DFT results

alpha-cristobalite GeO2 (space group P4_12_12) / HSE06 / calculated direct band gap: 5.45 eV / calculated E_g^SOC: 5.45 eV [lab value: GeO2 (rutile, P42/mnm): band gap = 4.6 eV (single crystal, spectroscopic ellipsometry), band gap = 4.68 eV]
MgBe2S3 (space group Cc) / r2SCAN / largest principal value of the r2SCAN BTE lattice thermal conductivity tensor at room temperature: 22.69 W/m-K
orthorhombic CaMoO3 / r2SCAN+U / density: 5.10 g/cc / energy relative to competing phases: 6 meV atom⁻¹ [lab value: density = 5.171 g/cm³ (perovskite type, X-ray cell volume)]
Sc2CoIn (space group P4/mmm) / PBEsol (remark: the magnetic order is undecided) / total magnetic moment per atom: 0.12 Bohr magnetons per atom
Sr2InTaO6 (space group P21/c) / r2SCAN / r2SCAN phonon thermal conductivity in the a direction at room temperature from Boltzmann transport theory: 4.06 W/m-K / lattice thermal cond. κ_latt ∥ b (T = 300 K, r2SCAN, Boltzmann eq.): 3.97 W/m-K / c-axis lattice thermal conductivity at room temperature from the Boltzmann transport equation with r2SCAN: 4.20 W/m-K / MFP below which phonons contribute 50% of κ_lat at room temperature (r²SCAN, BTE): 26.6 nm / isotropic average of the lattice thermal conductivity tensor at room temperature without isotopic disorder (phonon Boltzmann equation, r2SCAN meta-GGA): 4.09 W/m-K / four-phonon contribution to the total scattering rate of heat-carrying phonons at room temperature (BTE, r2SCAN): 8.8 %
Fe2P-type Pd2Si / r2SCAN / calculated E_gap: 0.00 eV [lab value: band gap = 0 eV (a metal, no gap)]
Hf7B4C4 (space group Immm) / r2SCAN / density: 12.19 g/cc / energy relative to competing phases: 44 meV atom⁻¹ / cohesive energy of the solid: 7.68 eV per atom / Fermi-level density of states: 0.15 per eV per atom
Bi3ScSe6 (space group P2_1/m) / r2SCAN+rVV10 / G-modulus: 11 GPa / Young's modulus E: 29 GPa
Cs2(O2)Br(11-1) surface (space group C2/m) / r2SCAN+rVV10 / ionization energy: 3.80 eV
Cu3GeS4 (space group I-42m) / r2SCAN / spin polarization P of the electric current (P < 0 for minority spin): 0.00 % / lowest Drude plasma frequency in any crystal direction: 2.86 eV / largest principal plasma frequency: 2.92 eV / ρ_0λ: 20.1 10⁻¹⁶ Ω m² / resistivity × electron MFP, best axis: 19.4 10⁻¹⁶ Ω m² / resistivity–mean free path product along the least favorable axis: 21.6 10⁻¹⁶ Ω m²
Zr3In (space group Pm-3m) / r2SCAN+rVV10, with independent particles / film k at 193 nm: 1.85 / optical constant n of the film at a wavelength of 193 nm: 2.03
La4Ge2I3 (space group P-3m1) / r2SCAN with the coupling to phonons / linear specific heat coefficient at the r2SCAN level: 9.81 mJ/(mol K²)
VO(AsO4) (space group Cc) / r2SCAN / B_0: 52 GPa
InAsSe (space group C2/m) / HSE06 / calculated direct band gap: 0.81 eV
BiTh2N2 (space group I4/mmm) / r2SCAN / V/N: 23.5 Å³ per atom [lab value: volume = 22.62 Å³/atom (diffraction)]
Cu2MgGeTe4 (space group I-42m), temperature: 600, carriers: electrons, doping: 19 / r2SCAN / electron mobility μ_e at 600 K along the second-highest-mobility axis (AMSET): 142 cm² V⁻¹ s⁻¹ / fraction of electron scattering due to polar phonons in the pure crystal at 600 K: 76 % / electron POP scattering rate at 600 K (undoped crystal): 24.1 per ps / electron mobility at n = 10¹⁹ cm⁻³ and 600 K (AMSET): 87 cm² V⁻¹ s⁻¹ / σ (AMSET, n_e = 10¹⁹ cm⁻³, T = 600 K): 172 S/cm / deformation potential constant E_1 for electrons: 3.3 eV
ZrCuSiAs-type LaZnAsO / r2SCAN / largest principal value of the r2SCAN BTE lattice thermal conductivity tensor at room temperature: 7.63 W/m-K
Li4(OH)3Cl (space group P2_1/m) / HSE06 / calculated direct band gap: 6.58 eV
Mg2ZnSe2S (space group Cc) / r2SCAN, static, by perturbation theory / static powder d_eff: 4.83 pm/V / largest zero-frequency second-harmonic coefficient d for co-polarized fields: 6.90 pm/V
Y4SbTe3 (space group Pm-3m) / r2SCAN / V/N: 29.4 Å³ per atom
CaV2O6 (space group C2/m) / Boltzmann equation in r2SCAN / fractional contribution of intermode tunnelling to κ_ph at room temperature from the phonon Boltzmann equation in r2SCAN: 10.91 % / maximum-to-minimum directional phonon thermal conductivity ratio at room temperature from the r²SCAN functional: 3.56 / minimum over directions of the r2SCAN lattice thermal conductivity (LTC) at room temperature: 1.88 W/m-K / mean fractional phonon linewidth ⟨Γ/ω⟩ at room temperature from r²SCAN: 3.7 % / orientation-averaged phonon thermal conductivity at room temperature from r²SCAN Boltzmann transport calculations: 4.01 W/m-K
MgTiF6 (space group R-3) / G0W0@r2SCAN, before the exciton / calculated G0W0 band gap without excitonic effects: 9.40 eV
NdAlTeO6 (space group P-31c) / r2SCAN (remark: 4f moments left out) / total magnetic moment per atom: 0.00 Bohr magnetons per atom
Ti4MoTe4 (space group I4/m) / PBEsol / ΔH_f: -0.69 eV per atom